Formula & Space group & System & Theory & Remark & Valence band maximum below the vacuum level [eV] & observed \\
\hline
ordered GeS$_{0.5}$Se$_{0.5}$ & P2$_1$/m, #11 & 2D sheet, layer count 1 & LDA & - & 4.87 & GeS0.5Se0.5 (alloy, Pnma): ionisation energy = 5.6 eV (XPS) \\
tin(II) selenide (SnSe) & - & 2D sheet & LDA & - & 4.40 & - \\
ordered GaP$_{0.4}$As$_{0.6}$ & Imm2, #44 & (100) face, film thickness 7.9 Å & PBEsol+D3 & - & 5.15 & - \\
MoW$_2$S$_3$Se$_3$ & - & 2D sheet & r2SCAN & doubtful & 6.03 & - \\